Computed values

HfZr2TiN4 in Fmmm; MS2; theoretical band gap 0.00 eV
hexagonal SiO2 in P6222, hexagonal, -1.2% biaxial strain in the (10-10) plane; PET-OMat-S (machine-learned potential); energy relative to the unstrained structure 2.682 meV per atom; average of the two in-plane principal stresses (tension taken as positive) -2.529 GPa
cubic BaSrTi2O6 in Fm-3m, cubic; PET-MAD-S 1.6 (machine-learned potential); mean atomic volume 12.4 Å³ per atom
monoclinic MgCd2ZnTe4 in Pm, monoclinic, at 3 GPa; GGA-PBEsol; theoretical band gap 1.14 eV
monoclinic InS in C2/m, monoclinic; rev-vdW-DF2; hole effective mass mh* harmonically averaged over directions 0.312 m0
Cd3Al in P4/mmm; GGA-PBE; mass per unit volume 7.071 g/cm^3; average nearest-neighbor distance ⟨dNN⟩ 3.071 Å; lattice parameter along the a axis 3.090 Å; unit-cell edge length c 8.962 Å; avg. NN distance at the Cd site (12 neighbors) 3.131 Å
tetragonal ordered In0.75Ga0.25P in P-4m2, tetragonal; MACE-MPA-0+D3(BJ) (machine-learned potential) (remark: without LO-TO splitting); ω_max(Γ) 348 cm⁻¹
trigonal MoSeS in P-3m1, trigonal, +1.6% biaxial strain in the (0001) plane; r2SCAN+D3(BJ); theoretical band gap 0.34 eV [experiment: MoSeS (P3m1): optical gap = 1.68 eV (film, 1 layer, photoluminescence)]
orthorhombic ordered In0.5Ga0.5Se in I222, orthorhombic, +0.5% uniaxial strain along [010]; GGA-PBEsol; energy relative to the unstrained structure 0.049 meV per atom; uniaxial stress (tension positive) 0.202 GPa
rhombohedral ordered KCl0.5Br0.5 in R-3m, rhombohedral, +1% biaxial strain in the (0001) plane; r²SCAN; mean atomic volume 33.8 Å³ per atom
tetragonal AgO4I in I-42m, tetragonal; PBE+D3(BJ) (remark: doubtful); polycrystalline shear modulus in the Voigt-Reuss-Hill approximation 8.73 GPa; Young's modulus (Voigt–Reuss–Hill average) 24.12 GPa; C11 49.91 GPa; C12 44.61 GPa; C13 23.39 GPa; C33 37.93 GPa
monoclinic ordered Zr0.25Ti0.75O2 in Cm, monoclinic, +1% uniaxial strain along [100]; GGA-PBEsol; theoretical band gap 2.28 eV